{"formula": "ordered TlBr0.8I0.2", "sg": "#12", "case": "under biaxial strain of +1.5% in the (001) plane", "xc": "evGW0@PBEsol", "theoretical lowest direct band-gap energy E_dir [eV]": 3.279}
{"formula": "La5AuS8", "sg": "#82", "xc": "optB88-vdW", "theoretical lowest direct band-gap energy E_dir [eV]": 1.571}
{"formula": "ordered In0.2Ga0.8P0.4As0.6", "sg": "#44", "xc": "DFT (PBEsol)", "theoretical lowest direct band-gap energy E_dir [eV]": 0.461}
{"formula": "KTlC2O6", "sg": "#148", "xc": "MN15", "theoretical lowest direct band-gap energy E_dir [eV]": 6.338, "median optical transition energy [eV]": 13.40}
{"formula": "AlN", "sg": "F-43m", "xc": "hybrid DFT (HSE06)", "theoretical lowest direct band-gap energy E_dir [eV]": 5.596, "measured": "AlN (F-43m): smallest direct gap 5.93 eV (film, spectroscopic ellipsometry)"}
{"formula": "10H-ZnS", "xc": "hybrid DFT (HSE06)", "theoretical lowest direct band-gap energy E_dir [eV]": 3.415, "measured": "ZnS (cubic, F-43m): band gap 3.8 eV (single crystal)"}
{"formula": "ordered Cs0.5K2.5P", "sg": "#156", "xc": "DFT (PBEsol)", "theoretical lowest direct band-gap energy E_dir [eV]": 0.384}
{"formula": "C10H10F6ClN2P", "sg": "#12", "case": "sheared by +3% between the [100] and [010] axes", "xc": "DD-RSH-CAM", "remark": "doubtful: the differences between the cells may be largely numerical noise or rounding", "theoretical lowest direct band-gap energy E_dir [eV]": 7.621}
{"formula": "Ba2ZnAsBi", "sg": "P21/m", "case": "-3% biaxial strain in the (010) plane", "xc": "B1WC", "theoretical lowest direct band-gap energy E_dir [eV]": 0.891}
{"formula": "GeSeTe", "sg": "#24", "xc": "GW (G0W0@PBEsol)", "theoretical lowest direct band-gap energy E_dir [eV]": 1.787}
{"formula": "ZnSc2GeN4", "sg": "#121", "case": "at the lattice parameters of ZnGa2GeN4", "xc": "N12", "theoretical lowest direct band-gap energy E_dir [eV]": 3.213}
{"formula": "K3Ag2AuAs2", "sg": "C2/m", "case": "-2.4% biaxial strain in the (001) plane", "xc": "DFT (PBEsol)", "theoretical lowest direct band-gap energy E_dir [eV]": 0.690}